Simulation summary

compound & space group & case & functional & remark & result & lab value \\
\hline
Ba2 Bi1 O6 Sc1 & R-3 & Li(i)[0] defect, 30-site supercell & r²SCAN & doubtful & net spin moment of the cell 0.935 μB & - \\
Mo2 Re1 Se6 & Cm & isolated sheet, 1-layer & r2SCAN+D3(BJ) & - & work function 4.12 eV & - \\
Hf2Zr2NbN5 & Imm2 & (010) surface, 9.0 Å film & GGA-PBEsol & - & mean distance to the nearest neighbour 2.182 Å; distance between the film's outermost nuclei 7.097 Å; shortest distance between two atoms 2.102 Å & - \\
Co5 Fe1 Mn6 & Immm & (001) slab, film thickness 5.9 Å & HSE & doubtful & work function 3.81 eV & - \\
Cd2Sn2AsSb3 & C2 & Ag substituting for Cd, 1 in 8 & GGA-PBEsol & doubtful: it includes the strain energy of another functional's geometry & substitution energy 0.65 eV & - \\
eta-UO3 & - & - & HSE & - & volume 13.8 Å³/atom & UO3 (Pm-3m): volume = 18.06 Å³/atom (diffraction) \\
Al1 O3 Si1 & - & thin (10-10)-oriented layer, ≈8-Å-thick layer with the outermost O substituted by Se, indices in the ordered crystal's lattice basis & mBEEF & - & electron affinity 2.58 eV & - \\
Mn1 Ni2 Pd9 & P4/mmm & Mn(Pd)[0] defect (site 1 of 4), 48-site supercell & GGA-PBEsol & - & density of states within about 0.4 eV of the Fermi level 1.310 states/eV per atom; spin polarisation near the Fermi level -24.44 %; net spin moment of the cell 34.74 μB; largest spin moment on one atom 3.843 μB & - \\
SrCu3O4 & Pm-3n & Sb substituting for Cu, 1 in 12 & GGA-PBEsol & - & substitution energy -0.64 eV & - \\
In2 Sn7 & P-31m & (10-10) slab, film thickness 9.8 Å & HSE & - & density of states within about 0.2 eV of the Fermi level 0.372 states/eV per atom & - \\
orthorhombic GdInO3 & - & (100) slab, film thickness 8.8 Å & GGA-PBEsol & - & ionization energy 5.73 eV & - \\
Au2 Pd3 Pt1 & P4/mmm & Pd(Au)[0] defect, 24-atom supercell, referenced to the pure elements & r2SCAN+SOC & - & formation energy 0.12 eV & - \\